Calculated properties

1. ordered In0.6Al0.4P in I-4m2, -1% biaxial strain in the (001) plane: HSE06 calculated minimum direct band gap 2.093 eV [measured: In0.6Al0.4P (alloy, P63mc): band gap = 2.23 eV (nanostructure, 300 K, photoluminescence)]
2. KBeBr3 in Cmc21: PET-OMat-S+D3(BJ) (machine-learned potential) (remark: doubtful: it relaxed to a cell whose proportions differ from the given one's by over 8%) maximum zone-centre phonon frequency ω_max of the modelled cell 542.4 1/cm